First-principles data

Task: estimate the r2SCAN+rVV10 result for BeCd4Te5 (I-4m2).
Answer: magnetization M 0.00 μB/atom

Task: estimate the HSE06 result for B-tantala (C2/c).
Answer: theoretical E_gap 4.73 eV
When Ta2O5 (phase not stated) is measured, the band gap is 4.0 eV.

Task: estimate the BEEF-vdW, on RPBE's structures result for the (001) surface of GaTa5B2 (I4/mcm).
Answer: ΔE_ads of H* (DFT, BEEF-vdW) -1.07 eV

Q: What does r2SCAN give for Ga2HgS2 (R-3m)?
A: The splitting between the top two valence bands at the VBM is 2.46 eV.

Q: What does r2SCAN give for Ga3CuZr2 (Cm)?
A: The modulus of elasticity in shear is 76 GPa and the Young's modulus (Y) is 190 GPa.

Task: estimate the DD-RSH-CAM result for Ti3Ca2O8 (C2/m).
Answer: theoretical E_gap 5.85 eV

Task: estimate the r2SCAN result for the (100) surface of Al5Pt2Ba (Immm).
Answer: surface energy σ 1.28 J m⁻²

Task: estimate the HSEsol result for Ag2HgSnSe4 (Pmn21).
Answer: V/N 27.2 A^3/atom
As measured, Ag2HgSnSe4 (Pmn21) has a volume of 27.13 Å³/atom (diffraction).

Task: estimate the LDA result for the (110) surface of Heusler SnNbNi2 (no spin).
Answer: work function Φ 4.80 eV

Q: What does G₀W₀@r2SCAN, with the vacuum from r2SCAN give for the (001) surface of Lu2BaO4 (Pnma) (remark: about 1.8 eV less on a face of like energy)?
A: The electron affinity χ of the lowest-energy surface from G_0W_0 is 0.88 eV and the ionisation energy of the most stable surface (G₀W₀) is 6.29 eV.

Task: estimate the r2SCAN result for BaMn2As2 (barium manganese arsenide) (I4/mmm).
Answer: maximum on-site magnetic moment 3.94 Bohr magnetons, μ_0M 0.00 T and energy change from FM to the most stable non-FM ordering -439 meV per magnetic atom
In the lab, BaMn2As2 (I4/mmm) shows an ordered moment of 3.88 μB (tetragonal ThCr2Si2-type, for Mn, 10 K, neutron powder diffraction).

Task: estimate the r2SCAN result for BiPt2Y5 (I4/mcm).
Answer: crystallographic density D_x 8.25 g/cm^3, energy relative to competing phases 8 meV per atom, crystal binding energy relative to isolated atoms 5.31 eV per atom and D(E_F) 0.80 per eV per atom

Task: estimate the r2SCAN result for CuZn3O9P2 (C2/m).
Answer: V/N 11.1 A^3/atom

Task: estimate the r2SCAN result for the (100) surface of PtBaGe3 (I4mm).
Answer: energy of hydrogen adsorption with the regularized-restored SCAN (r²SCAN) functional -0.248 eV, ΔE_CO* (r2SCAN) -1.16 eV and r2SCAN adsorption energy of H relative to that of CO 0.91 eV

Q: What does RPBE give for MgEr2Se4 (Fd-3m) (remark: +0.83 eV on another face)?
A: The RPBE adsorption energy of H is 1.20 eV.

Q: What does r2SCAN+U give for Ca7Ni12WO32 (P1)?
A: The formation energy from the elements is -1.60 eV per atom.

Task: estimate the RPBE result for the (101) surface of Rh2CuO4 (I4_1/amd) (remark: on (101), with the saddle 0.40 eV below the gas).
Answer: DFT-RPBE H2 dissociation barrier starting from the gas-phase molecule 0.00 eV

Task: estimate the r2SCAN+rVV10 result for YInSe2 (R-3m).
Answer: V/N 28.1 A^3/atom

Task: estimate the r2SCAN+rVV10 result for a neutral Te vacancy in GaCuTeSe (I2_12_12_1).
Answer: vacancy-induced Δμ_tot 0.00 Bohr magnetons

Task: estimate the r2SCAN result for Dy4CrGa12 (Im-3m) (remark: 4f moments left out; the magnetic order is undecided).
Answer: maximum on-site magnetic moment 3.12 Bohr magnetons, μ_0M 0.12 T, unsigned degree of spin polarisation at E_F 11 % and energy change from FM to the most stable non-FM ordering -4 meV per magnetic atom

Task: estimate the r2SCAN+rVV10 result for MgIn3 (Pm-3m).
Answer: compression modulus 48 GPa

Task: estimate the r2SCAN+rVV10 result for the (010) surface of NaScHfO4 (Pmc21).
Answer: electron affinity (semilocal DFT) 1.99 eV and IE (semilocal DFT) 6.67 eV

Q: What does the study of doping limits (r2SCAN, against HSE06's band edges) give for ZnCu2GeSeS3 (Cm)?
A: The n-type doping limit below the conduction band minimum is 0.74 eV, the p-type doping limit above the VBM is 0.13 eV and the max(n-type doping limit below CBM, p-type doping limit above VBM) is 0.74 eV.

Task: estimate the r2SCAN result for Mo2NaRb3O8 (P-3m1).
Answer: formation energy from the elements -2.27 eV per atom